DFT results

orthorhombic AlGaN2 (#21), Hg atom occupying an Al lattice site (HgAl), under -1.5% of biaxial strain in the (110) plane ({100} on the underlying cubic axes), 1 in 8 by r2SCAN → max. atomic spin moment m_s 0.087 μB
orthorhombic RuTaTi2O8 (#71) by PBEsol → max. atomic spin moment m_s 0.580 μB
tetragonal FeTl2GeTe4 (100) surface (#121), 12.3 Å film by PBEsol → max. atomic spin moment m_s 3.129 μB
rhombohedral MnO (#166), neutral Mn vacancy (VMn), 28-atom cell by PBE → max. atomic spin moment m_s 4.343 μB
rhombohedral CrNaSe2 (#166) by r2SCAN → max. atomic spin moment m_s 3.175 μB [measured: ordered moment = 2.3 μB (for Cr, neutron diffraction)]
TiVO4 (Pc) by HSE06 → max. atomic spin moment m_s 0.774 μB
tetragonal NbVO4 (110) surface (#109), 7.0 Å film by HSE06 → max. atomic spin moment m_s 1.485 μB
orthorhombic AlVLi2O4 (100) surface (#59), 4.0 Å film by r²SCAN+D3(BJ)-ATM → max. atomic spin moment m_s 1.445 μB
monoclinic V2MnO6 (#12) by LDA → max. atomic spin moment m_s 4.360 μB
hexagonal NiCsCl3 (#194) by PBE → max. atomic spin moment m_s 1.485 μB [measured: ordered moment = 1 μB (hexagonal, for Ni, 1.6 K)]
Mn3Sn (P63/mmc) by PBE → max. atomic spin moment m_s 1.636 μB [measured: ordered moment = 3 μB (for Mn, by neutron diffraction)]
BaFe2P2O8 (P-1), (100) surface, 4.0 Å film by r2SCAN → max. atomic spin moment m_s 3.573 μB
CrPSe4 (C2/m) by HSE06 → max. atomic spin moment m_s 3.168 μB
K3AuO (Pm-3m), N substituting for O, 1 in 7 by PBEsol (remark: doubtful) → max. atomic spin moment m_s 0.652 μB
rhombohedral Mg7Ge7CN13 (#146) by PBE → max. atomic spin moment m_s 0.456 μB
Ba4Sn2TiRuO12 (I4/mmm) by r2SCAN → max. atomic spin moment m_s 1.466 μB
rhombohedral Al2InScO6 (#146), Ti atom occupying an Al lattice site (TiAl) (site 1 of 2), 1 in 8 by PBEsol → max. atomic spin moment m_s 0.503 μB
K2NiF4-type FeSr2O4 (001) surface, 6.2 Å film by PBE → max. atomic spin moment m_s 2.774 μB
rhombohedral Zn4MnSe5 (#160) by AM05 → max. atomic spin moment m_s 4.634 μB
rhombohedral InVB2O6 (#148) by LDA+U → max. atomic spin moment m_s 1.583 μB
rhombohedral CrCl3 (#148) by r²SCAN+rVV10 → max. atomic spin moment m_s 2.666 μB [measured: ordered moment = 2.86 μB (for Cr, at 5.5 K, by neutron diffraction, on a single crystal)]
orthorhombic ZnO (#44), N atom occupying an O lattice site (NO), under -4.5% of biaxial strain in the (110) plane, 25% N by mBJ → max. atomic spin moment m_s 0.492 μB
tetragonal Cr2SeTe (#99), 2D form, 3 layers by PBE → max. atomic spin moment m_s 0.316 μB
trigonal Ga4TeSeS2 (#156), neutral Te antisite on the Ga site (TeGa) (site 4 of 4), 32-atom cell by r²SCAN+D3(BJ) → max. atomic spin moment m_s 0.151 μB
CrPt3Se8, sheet by r2SCAN (remark: not the ground state) → max. atomic spin moment m_s 2.811 μB
tetragonal ZrSi5N8 (#82), vanadium atom occupying a Si lattice site (site 1 of 2), 1 in 10 by WC → max. atomic spin moment m_s 0.647 μB
rhombohedral Mn3MgNa2O8 (#166) by HSE03 → max. atomic spin moment m_s 2.732 μB
CdCl2-type CoCl2 (R-3m) by LDA (VWN) → max. atomic spin moment m_s 2.466 μB [measured: ordered moment = 3.1 μB (rhombohedral, for Co, neutron diffraction)]
NaCl-type BaS, N atom occupying a S lattice site (NS), 25% N by PBE (remark: doubtful) → max. atomic spin moment m_s 0.881 μB
trigonal ErLaO3 (#156) by HSE06 → max. atomic spin moment m_s 2.966 μB [measured: ErLaO3 (Pnma): ordered moment = 6.78 μB (for Er, 1.5 K, neutron powder diffraction)]
tetragonal Cr2MnO4 (#109) by vdW-DF-cx → max. atomic spin moment m_s 4.150 μB
Bi2FeAlO6 (R3) by LDA → max. atomic spin moment m_s 3.903 μB